Task: estimate the PBEsol+DMFT result for HfRhCo4 (F-43m).
Answer: largest lasting moment of a d shell in the paramagnet 0.683 μB, largest instantaneous moment of a d shell 1.568 μB and mass enhancement of the quasiparticles 1.967

Task: estimate the r2SCAN result for BeZn3S2Se2 (Cmm2) (+1% biaxial strain in the (001) plane, other dimensions held).
Answer: energy relative to the unstrained cell 2.014 meV/atom and mean in-plane stress, positive in tension 1.602 GPa

Q: What does MACE-MPA-0 (machine-learned potential) give for LaMnSbO6 (P312) (-3% biaxial strain in the (10-10) plane)?
A: The energy relative to the unstrained cell is 16.14 meV/atom and the mean in-plane stress, positive in tension is -6.436 GPa.

Q: What does HSE06+D3(BJ) give for TiPt2Se3Te3 (P3m1)?
A: The volume is 21.7 Å³/atom.

Task: estimate the PET-OMat-S (machine-learned potential) result for A15 Mo3Ir (+2% uniaxial strain along [111]) (remark: without LO-TO splitting).
Answer: top optical phonon 261 cm-1

Task: estimate the RPA@r²SCAN result for TaIr2Ni (P4/mmm).
Answer: energy of formation -0.56 eV/atom

Task: estimate the PBEsol result for Pt (Fm-3m) (+2.25% biaxial strain in the (111) plane).
Answer: phonon-limited resistivity at 300 K 8.5 μΩ cm
In experiments on unstrained Pt (Fm-3m), the resistivity is 10.7 μΩ cm (bulk value).

Task: estimate the WC result for Zn5SnSi (P4/mmm) (on the lattice of Pd5SnSi).
Answer: density of states within about 0.2 eV of the Fermi level 0.324 states/eV per atom

Q: What does r²SCANh give for NaInTe2 (I-42d)?
A: The volume is 38.1 Å³/atom.
Measurements on NaInTe2 (I4/mcm) find a volume of 31.53 Å³/atom (diffraction).

Task: estimate the r2SCAN result for Zr2TiPt3GeSi2 (Imm2) (+1.5% shear strain between [010] and [001]).
Answer: lowest optical phonon at the zone centre (negative if imaginary) 95.40 cm⁻¹, mean electronic relative permittivity 15.82 and long-wavelength refractive index (mean over directions) 3.978

Task: estimate the optB88-vdW result for LiCdBiF6 (P3).
Answer: volume 12.4 Å³/atom

Task: estimate the r2SCAN result for NbRuAs (F-43m) (on the lattice of NbRuSb) (remark: without LO-TO splitting).
Answer: top optical phonon 190 cm-1

Task: estimate the r2SCAN result for LiMgLaPd2 (I-4m2).
Answer: volume 20.4 Å³/atom

Q: What does LDA give for rock-salt ZrN?
A: The volume is 11.5 Å³/atom.
As measured, ZrN (Fm-3m) has a volume of 11.99 Å³/atom (diffraction).

Task: estimate the PET-OMat-S (machine-learned potential) result for Hf3Ru2Co (P4/mmm).
Answer: elastic constant C44 69.00 GPa, Poisson's ratio (Hill average) 0.302, longitudinal speed of sound in a polycrystal 4.624 km/s, transverse speed of sound in a polycrystal 2.460 km/s and elastic Debye temperature 320.6 K

Task: estimate the LDA result for InAl4P4As (R3m).
Answer: calculated band gap 1.10 eV

Task: estimate the HSE06+D3(BJ) result for Bi2Sb2S2Te3Se (Cm).
Answer: volume 28.0 Å³/atom

Q: What does PBEsol+DMFT give for thortveitite-type Co2As2O7 (at 15 GPa)?
A: The largest lasting moment of a d shell in the paramagnet is 2.868 μB and the largest instantaneous moment of a d shell is 2.894 μB.

Q: What does MS2 give for Ca2Au3Si (R-3m)?
A: The density of states within about 0.2 eV of the Fermi level is 0.365 states/eV per atom.

Task: estimate the r2SCAN result for ordered AlP0.5As0.5 (I-42d).
Answer: density 3.068 g/cm³, mean distance to the nearest neighbour 2.395 Å, lattice constant a 5.574 Å, lattice constant c 11.14 Å and mean distance from the Al site to its 4 nearest neighbours 2.413 Å

Task: estimate the WC result for HfTaGe4 (C2/m).
Answer: density of states within about 0.2 eV of the Fermi level 0.450 states/eV per atom

Q: What does LDA give for Cu2ZrAs2 (P-3m1)?
A: The density of states within about 0.2 eV of the Fermi level is 0.162 states/eV per atom.

Task: estimate the WC result for MoSi2-type Ti2Pd (+0.75% biaxial strain in the (110) plane).
Answer: calculated band gap 0.00 eV

Task: estimate the HSE06 result for WMo2Al (Ama2).
Answer: density of states within about 0.2 eV of the Fermi level 0.373 states/eV per atom